Computed values

crystal  symmetry  case  theory  remark  result  expt.
Mg2EuPd3In  Pmmn  -  PBE+U  -  total magnetic moment per atom 1.02 μ_B/atom  -
cubic SrTiO3  Pm-3m  +1.5% biaxial strain in the (001) plane  DFT-PBEsol  without LO-TO splitting  highest optical phonon frequency at Γ 535 1/cm  unstrained SrTiO3 (cubic perovskite, Pm-3m): highest zone-centre phonon = 546 cm⁻¹ (earlier experimental reports)